First-principles data

When 2H-ZnSe is calculated with GW (G0W0@r2SCAN), the theoretical smallest valence-to-conduction band separation at the same k-point is 2.78 eV, the spectral weight of the quasiparticle peak at the VBM is 0.79, the quasiparticle weight at the conduction band minimum is 0.81, the theoretical fundamental gap including spin–orbit effects is 2.66 eV and the theoretical smallest direct gap including spin–orbit coupling (SOC) is 2.66 eV. When ZnSe (P63mc) is measured, the band gap is 2.8 eV (wurtzite) and the band gap is 2.87 eV (at 15 K, by transmission spectroscopy, on a single crystal).

We ran r2SCAN shifted to the HSE06 gap on rhombohedral Bi6PuO12 (space group R-3, #148) and found that its direct optical absorption onset E_onset at 1 μm⁻¹ is 3.81 eV, its theoretical absorption onset relative to the band gap is 0.61 eV, its direct optical absorption onset E_onset at 10 μm⁻¹ is 4.70 eV, its absorption coefficient at 589 nm from direct transitions is 0.00 per μm and its theoretical maximum power conversion efficiency of a 0.5 μm thick solar cell from direct absorption is 0.4 %.

When orthorhombic Y2Pd5Au (space group Pbam, #55) is calculated with r2SCAN, the lightness in the CIE L*a*b* color space is 79, the colour parameter a* is 1, the CIELAB yellow-blue coordinate b* is -3 and the chroma in the CIE L*a*b* colour space is 3.

We ran r2SCAN on Zr2GeSi (space group P21/m) and found that its elastic constant C46 is 5.3 GPa.

We ran r2SCAN+rVV10 on orthorhombic BaSrCdBiAs (space group Cmc21, #36) and found that its K/G is 1.74, its longitudinal sound velocity is 3.26 km/s, its transverse speed of sound is 1.86 km/s, its mean sound velocity vm is 2.07 km/s, its Debye characteristic temperature is 191 K and its theoretical minimum κL is 0.37 W m⁻¹ K⁻¹.

We ran r2SCAN+rVV10 on monoclinic C3H6O2 (space group P21/c, #14) and found that its effective mass of holes in a direction inclined at 16° to [101] is 4.0 m0, its hole effective mass along the b axis is 4.4 m0 and its effective mass of holes in a direction inclined at 35° to [10−1] is 31 m0.

We ran r2SCAN on rhombohedral Ni2Bi3 (space group R-3c, #167) and found that its interband ε2 at 3 eV is 16 and its interband ε2 at 5 eV is 5.9.

We ran r2SCAN+U on monoclinic CrTiO4 (space group P2/c, #13) and found that its NN Cr–O separation is 1.85 Å and its NN Ti–O separation is 1.89 Å.

When orthorhombic ScPTe (space group Pmm2, #25) is calculated with r2SCAN+rVV10, the distance between nearest phosphorus atoms is 2.32 Å, the NN Sc–P separation is 2.80 Å and the NN Sc–Te separation is 2.92 Å.

We ran r2SCAN on cubic Ti4CN3 (space group Pm-3m, #221) and found that its unscreened plasma frequency is 6.54 eV, its rms electron group velocity at EF is 6.63 ×10⁵ m/s and its figure of merit ρ0λ is 7.77 ×10⁻¹⁶ Ω m².

When Fr4Ca3H10 (space group I4/mmm) is calculated with HSE06, the theoretical smallest valence-to-conduction band separation at the same k-point is 3.76 eV, the theoretical fundamental gap including spin–orbit effects is 3.70 eV and the theoretical smallest direct gap including spin–orbit coupling (SOC) is 3.70 eV.

When monoclinic C12H20F2GeN2O2 (space group C2/c, #15) is calculated with r2SCAN+rVV10, the electron effective mass mn* (density of states) is 6.8 m0, the NC (300 K) is 4.5e+20 cm^-3, the energy difference between the first and second conduction bands is 0.00 eV, the hole effective mass is 6.7 m0, the hole DOS effective mass is 7.7 m0 and the effective density of states in the valence band at 300 K is 5.3e+20 cm^-3.